DFT results

HSE06+D3 predicts that CO2 (Pa-3, no. 205) has a calculated band gap of 8.6 eV.

SG4 predicts that Pb4MgSSe4 (I4/m, no. 87) (under biaxial strain of +1% in the (001) plane, other dimensions fixed) has an effective mass of electrons of 0.19 m0.

GLLB-SC gives Zn4HgMgTe6 (P3m1, no. 156) a direction-averaged hole mass mh (harmonic mean) of 0.265 m0.

DFT (r2SCAN) gives HfBi2SnO6 (R3, no. 146) a formation enthalpy of -1.9 eV atom⁻¹.

SG4 gives V6Ni3Pt (Amm2) (at 8 GPa) a DOS within ~0.2 eV of EF of 0.947 states/eV per atom.

MACE-MPA-0 (machine-learned potential) gives ScNb3C2P2 (P3m1) a minimum optical phonon frequency ω_min at the Γ point (imaginary modes negative) of 101.5 cm^-1.

SevenNet-0 (machine-learned potential) predicts that Pt7Co (Fm-3m, no. 225) (under biaxial strain of -2% in the (001) plane) has a V/N of 15 Å3/atom.

rev-vdW-DF2 gives HfZr3Pb2As2 (P-6m2) (remark: doubtful: it includes the strain energy of another functional's geometry) a ΔE relative to the P3m1 configuration of -0.073 meV per atom.

hybrid DFT (HSE06) predicts that CuSc2C2 (C2/m, no. 12) (-3% [001] uniaxial strain) has a calculated band gap of 0.0 eV.

DFT (LDA) gives β-O (under biaxial strain of +2% in the (0001) plane) (remark: doubtful) a direction-averaged hole mass mh (harmonic mean) of 3.191 m0.

MS-PBEl predicts that AmCl3 (P63/m, no. 176) has a formation enthalpy of -1.9 eV atom⁻¹. Measurements on it find a formation enthalpy of -978 kJ/mol (solution calorimetry).

hybrid DFT (HSE06) gives Zn4RuLu (F-43m, no. 216) a bulk modulus B0 of 120 GPa.

DFT (r2SCAN) gives CdAg2GeSe3Te (Cm, no. 8) a formation enthalpy of -0.3 eV atom⁻¹.

hybrid DFT (HSE06) gives Sr9Cd4Bi9 (Pbam) a V/N of 35 Å3/atom.

DFT-PBEsol predicts that Y2Si2Se7 (C2/m, no. 12) (remark: doubtful) has an orientationally averaged electronic relative permittivity εr,∞ of 8.787 and a polarization-averaged long-wavelength refractive index of 2.964.

r2SCAN+rVV10 gives C3H3BrO2 (Cmc21, no. 36) (at 3 GPa) a calculated minimum direct energy gap of 3.162 eV.

PBEsol+DMFT predicts that FeCo2Ni (P4/mmm) has a largest persistent d-electron local moment in the paramagnet of 2.079 μB and a maximum equal-time d-shell moment of 2.494 μB.

hybrid DFT (HSE06) gives RuCe2LiO6 (C2/m, no. 12) a net magnetization of 0.1 μ_B/atom.

DFT (r2SCAN) gives Mn2Zn5Sb (I4mm, no. 107) (remark: not the ground state) a DOS within ~0.2 eV of EF of 0.452 states/eV per atom and a highest spin moment of any atom of 3.930 μB.

HSE06+D3(BJ) predicts that C2H6P10S2 (P-1) has a formation enthalpy of 0.2 eV atom⁻¹.

DFT (LDA) gives Ga3Y6O2 (I4/mmm, no. 139) (remark: doubtful: it includes the strain energy of another functional's geometry) a formation enthalpy of -1.6 eV atom⁻¹.

DFT (r2SCAN) predicts that MoIrO5 (Amm2, no. 38) (at 4 GPa) has a DOS within ~0.2 eV of EF of 0.239 states/eV per atom.

DFT (LDA) gives GaAlFe6Si4 (P6/mmm, no. 191) a DOS within ~0.4 eV of EF of 0.600 states/eV per atom, a DOS spin polarization near EF of -50.45 % and a highest spin moment of any atom of 1.593 μB.

MACE-MPA-0 (machine-learned potential) gives Y3Sc2GaN6 (Pmm2) (remark: without LO-TO splitting) a maximum zone-center phonon frequency (no LO-TO splitting) of 582 cm^-1.